Calculations on Ag$_{8}$In$_{7}$ZrTe$_{8}$Se$_{8}$ [C2] with r²SCAN+rVV10 yield a volume per atom of 30.5 Å³ per atom.

With r²SCAN+rVV10, we obtain for Ag2TeO3 [P21/c] a volume per atom of 14.7 Å³ per atom. Experimentally, it has a volume of 15.13 Å³/atom (diffraction).

Calculations on AgCu8Hg4Ge3Te8S8 [Imm2] with r²SCAN yield a volume per atom of 24.2 Å³ per atom.

Calculations on Pd$_{2}$Se$_{3}$ [Pmmn] with optB86b-vdW yield a volume per atom of 23.7 Å³ per atom.

Calculations on ullmannite-type NiSbSe with r²SCAN yield a volume per atom of 18.9 Å³ per atom. In experiments on NiSbSe (P213), the volume is 18.79 Å³/atom (diffraction).

With HSE06, we obtain for MgGa2SiN4 [I-42m] a volume per atom of 10.9 Å³ per atom.

With r²SCAN, we obtain for Fe$_{7}$PtSe$_{16}$ [R$\bar{3}$] a volume per atom of 16.4 Å³ per atom.

Calculations on BaTi3Nb4O17 [Cmcm] with r²SCAN yield a volume per atom of 12.7 Å³ per atom.